Simulation summary

We ran r2SCAN on Cd₄ZnS₅ (#160) and found that its volumetric mass density is 4.64 g/cc, its energy relative to competing phases is 24 meV per atom and its crystal binding energy relative to isolated atoms is 2.86 eV atom⁻¹.

We ran HSE06 on Tb₃GaS₂ (#12) and found that its ΔEf is -1.67 eV atom⁻¹.

We ran r2SCAN+D4 on RhGeTe4 (C2/m) and found that its volumetric mass density is 7.41 g/cc, its energy relative to competing phases is 36 meV per atom and its electronic DOS g(EF) is 0.44 per eV per atom.

We ran r2SCAN on LuNi (Pnma) and found that its volumetric mass density is 10.53 g/cc, its energy relative to competing phases is -48 meV per atom, its crystal binding energy relative to isolated atoms is 4.94 eV atom⁻¹ and its electronic DOS g(EF) is 0.58 per eV per atom.

We ran HSE06 on In₃AsTe₃ (#8) (carriers: both) and found that its smallest principal electron effective mass (HSE06) is 0.08 m0, its maximum eigenvalue of the electron effective mass tensor at the HSE06 level is 0.11 m0, its assured HSE06 electron DOS effective mass is 0.09 m0, its Nv*K* (electrons, HSE06) is 0.8, its assured n-type complexity factor calculated with the HSE06 hybrid functional is 0.8 and its min[E_CB2(k) − E_CB1(k)] for k near the CBM (HSE06) is 0.92 eV.

When the (114) surface of Hf3Pd3Al2 (Cmcm) is calculated with r2SCAN, the E_surf is 1.63 J/m2.

When SrEr₂Se₄ (#10) is calculated with r2SCAN+rVV10 (remark: 4f moments left out), the magnetic moment is 0.00 μB/atom.

When 3R-TaS2 (R3m) is calculated with optB86b-vdW, the magnetic moment is 0.00 μB/atom.

We ran r2SCAN+U on Sr₂MnSbO₆ (#87) and found that its rigidity modulus is 78 GPa and its modulus of elasticity in tension is 200 GPa.

We ran the study of doping limits (r2SCAN+rVV10, against HSE06's band edges) on Ca₃Bi₂Te₆ (#166) and found that its n-type doping limit below the CBM is 0.42 eV and its VBM-referenced Fermi energy at the hole-doping limit is 0.22 eV.

When Y₂Te₅O₁₃ (#2) is calculated with HSE06 with spin-orbit coupling where it matters, averaged at 300 K, over all directions, the average effective mass of holes with the HSE06 hybrid functional is 3.37 m0.

We ran r2SCAN+rVV10 on CuHg₂AlS₄ (#121) and found that its magnetic moment is 0.00 μB/atom.

When Hf₇Ru(P₂O₇)₈ (#1) is calculated with r2SCAN, the mean atomic volume is 14.3 A^3/atom.

We ran r2SCAN+rVV10 on a neutral Pb vacancy defect in Pb₂Se₅ (#1) (Pb-rich) and found that its formation energy is 1.69 eV.

When MnSiO₃ (manganese metasilicate) (#15) is calculated with HSE06, the mean atomic volume is 11.8 A^3/atom. In experiments on MnSiO3 (P-1), the volume is 11.50 Å³/atom (diffraction).

We ran r2SCAN on Ca2BiScO6 (P21/c) and found that its elongation of the Wulff polyhedron is 1.05, its Wulff shape flatness is 1.09, its percentage area of the main crystallographic form in the equilibrium habit is 18 %, its surface energy weighted by Wulff facet area fractions is 1.27 J/m2, its formation energy ΔEf for a 5 nm crystallite is -2.553 eV atom⁻¹ and its particle sphericity from the Wulff construction is 0.94.

We ran DD-RSH-CAM with spin-orbit coupling on Ag₂GaAlTe₄ (#82) and found that its calculated E_gap is 1.76 eV.

When Nowotny–Juza lithium zinc arsenide is calculated with r2SCAN, the mean atomic volume is 17.2 A^3/atom.

We ran r2SCAN+rVV10 on PF₅ (phosphorus pentafluoride) (#194) and found that its ΔEf is -2.83 eV atom⁻¹.

When Fe₂Co₃ (#139) is calculated with OFR2, the magnetic moment is 2.13 μB/atom.

We ran r2SCAN+rVV10 on AgZnInSe3 (C2221) and found that its ΔEf is -0.59 eV atom⁻¹.

We ran r2SCAN+rVV10 on Ag₇Sn (#225) and found that its rigidity modulus is 31 GPa and its modulus of elasticity in tension is 84 GPa.

We ran r2SCAN+rVV10 on Mg₂GeSe₄ (#62) and found that its bulk modulus B0 is 50 GPa.

When In7AlSi8O28 (C2) is calculated with r2SCANh, the calculated band gap in the presence of spin-orbit coupling is 4.68 eV, the volumetric mass density is 4.91 g/cc and the energy relative to competing phases is 14 meV per atom.

When a (001)-oriented TiPd₃In surface (#123) is calculated with r2SCAN (remark: on (001), O next to In, H to Pd), the r2SCAN activation energy for H₂O dissociation from the gas phase is 1.00 eV, the ΔE‡_diss(H₂O*, r²SCAN) is 1.36 eV, the r²SCAN transition state energy for dissociative chemisorption of H₂O is 1.003 eV and the r2SCAN dissociative adsorption energy of H₂O (adjacent fragments) is 0.00 eV.

We ran r2SCAN, from the Fermi surface on Tb₂FeCo₃ (#166) and found that its mean plasma energy ħω_p is 3.33 eV.

When ZrN (zirconium nitride) (#194) is calculated with r2SCAN, the ΔEf is -1.95 eV atom⁻¹. In experiments on ZrN (Fm-3m), the formation enthalpy is -87 kcal/mol (298 K).

When CaSc₁₆Al₄₇ (#139) is calculated with r2SCAN (remark: metallic, and in good metals electrons carry most of the heat), the Debye average elastic wave velocity (vm) is 5.44 km/s, the fastest elastic wave speed in any crystal direction is 7.98 km/s, the slowest speed of sound in any crystal direction is 4.75 km/s, the characteristic acoustic impedance of the polycrystalline material is 23.9 MRayl and the κ_min (Cahill, 300 K) is 1.18 W/mK.

When Cu₂GeSe₂S (#44) is calculated with r2SCAN+rVV10, the volumetric mass density is 5.35 g/cc, the energy relative to competing phases is 33 meV per atom, the crystal binding energy relative to isolated atoms is 3.77 eV atom⁻¹ and the electronic DOS g(EF) is 0.15 per eV per atom.

When the (212) surface of VNi2Ir (P4/mmm) (no spin) is calculated with PBEsol, the E_surf is 2.83 J/m2.

We ran r2SCAN on a single thallium impurity atom in NiIr₃ (#139) and found that its solution energy of Tl is 1.81 eV, its solution energy of Tl at the solubility limit is 1.81 eV and its relaxation volume of the Tl solute is 6.5 Å³.

When Ti3GeN2 (P63/mmc) is calculated with r2SCAN, the bulk modulus B0 is 210 GPa.